Computed values

sulvanite-type copper tantalum selenide (space group No. 215) by r2SCAN+rVV10 -> lowest optical vibration at Γ 74 cm⁻¹, top vibration frequency 285 cm⁻¹
YScS₃ (space group No. 63) by PBEsol -> net magnetic moment 0.00 μB per atom
CaPdAs (space group No. 109), wavelength: 633, thickness: 10 by PBEsol -> chroma C* 4, share of sunlight that a flat surface absorbs 50 %, transmittance of daylight through a film 10 nm thick 45 %, width of the hyperbolic range of photon energy 0.00 eV, contrast of the reflectance between polarisations at 633 nm 34 points
PrYO2Te (space group P4/nmm) by r2SCAN (remark: 4f levels left out) -> theoretical least direct gap 2.53 eV
Zr₂BN (space group No. 63) by PBEsol, quasi-harmonic to first order -> mean linear thermal expansion at 300 K by PBEsol 5.4 10⁻⁶/K, mean linear thermal expansion from 300 to 1000 K by PBEsol 6.6 10⁻⁶/K, mean Grüneisen parameter at 300 K by PBEsol 1.36
BaCu₂Se₂ (space group No. 62) by a learned potential, at 300 K with vibrations, on a structure that the potential relaxed and DFT didn't -> volume at 300 K with vibrations by a learned potential 21.70 Å³ per atom [experimental value: volume = 21.75 Å³/atom (diffraction)]
ErCo₃Si₂ (space group No. 74) by r2SCAN, quasi-harmonic to first order -> mean linear thermal expansion at 300 K by r2SCAN 7.9 10⁻⁶/K, mean linear thermal expansion from 300 to 1000 K by r2SCAN 8.8 10⁻⁶/K, mean Grüneisen parameter at 300 K by r2SCAN 1.56, thermal pressure coefficient at 300 K by r2SCAN 4.33 MPa/K
LiMgHfH₅ (space group No. 156) by r2SCAN -> density 4.79 g/cm³, energy above competing phases 41 meV/atom, cohesive energy 3.05 eV/atom, states at Fermi level 0.08 per eV per atom
KLaPdO₃ (space group No. 12) by r2SCAN -> formation energy -2.18 eV per atom
Nb₆PdSn (space group No. 200), wavelength: 633, thickness: 10 by r2SCAN -> chroma C* 5, share of sunlight that a flat surface absorbs 33 %, transmittance of daylight through a film 10 nm thick 14 %, width of the hyperbolic range of photon energy 0.00 eV, contrast of the reflectance between polarisations at 633 nm 0 points, mean absorption of a small sphere in water from 400 to 700 nm 11.0 μm² per μm³
Li4CeSn2 (space group R-3m), temperature: 300, doping: 20 by LDA -> conductivity mass with 10²⁰ electrons per cm³ at 300 K 23.54 mₑ, complexity factor with 10²⁰ electrons per cm³ at 300 K 0.3, peak power factor with electrons at 300 K for 10 fs along the best axis 2.5 μW/(cm K²), conductivity mass with 10²⁰ holes per cm³ at 300 K 1.47 mₑ, complexity factor with 10²⁰ holes per cm³ at 300 K 5.1, peak power factor with holes at 300 K for 10 fs along the best axis 31.0 μW/(cm K²)
NaLaGeSe₄ (space group No. 4) by r2SCAN -> density 4.44 g/cm³, cohesive energy 4.02 eV/atom
LuGaGeO₅ (space group No. 55) by r2SCAN, averaged at 300 K -> mean hole mass 3.84 mₑ
AgSnBSe4 (space group I-4) by r2SCAN+rVV10 -> density 5.29 g/cm³, energy above competing phases 31 meV/atom, cohesive energy 3.65 eV/atom
La₂Mg₂BeSi₃ (space group No. 38) by r2SCAN -> phonon-limited resistivity at 300 K along the best direction in r2SCAN 24.28 μΩ cm, ratio of the highest to the lowest resistivity by direction in r2SCAN 2.58, phonon-limited resistivity at 77 K by Ziman's formula in r2SCAN 3.72 μΩ cm, rise of the phonon-limited resistivity with temperature at 300 K 0.394 % per K, Drude lifetime of the electrons at 300 K in r2SCAN 15.0 fs, plasma energy in r2SCAN 3.10 eV
NiCuAl3 (space group P3m1) by r2SCAN -> density 4.82 g/cm³, energy above competing phases -10 meV/atom, cohesive energy 4.32 eV/atom, states at Fermi level 0.19 per eV per atom
SnGeTeI2 (space group P3m1) by HSE06 -> theoretical least direct gap 1.33 eV
MgAg₇ (space group No. 139) by PBEsol -> phonon-limited resistivity at 300 K along the best direction 2.75 μΩ cm, ratio of the highest to the lowest resistivity by direction 1.15, resistivity at 300 K of a square wire 8 nm wide 13.1 μΩ cm
LiLuCl₄ (space group No. 88) by r2SCAN+D4 -> net magnetic moment 0.00 μB per atom
KLi2P (space group Pmmn) by the Wannier-Mott model (on r2SCAN's masses and permittivity) -> radius of the exciton by the Wannier-Mott model 12.6 Å, binding energy of the exciton by the Wannier-Mott model 0.114 eV
LiIr₂Ga (space group No. 225) by PBEsol with the coupling to phonons -> Sommerfeld coefficient γ 12.35 mJ/(mol K²)
Li₂Rh₂PdZn (space group No. 187) by r2SCAN -> density 8.03 g/cm³, energy above competing phases 79 meV/atom, cohesive energy 3.55 eV/atom, states at Fermi level 0.47 per eV per atom
ordered Cs₂Sn₀.₅Si₀.₅P₂ (space group No. 5) by r2SCAN -> electronic permittivity by r2SCAN 5.40
Rb3TlF6 (space group R-3) by r2SCAN -> theoretical band gap 4.48 eV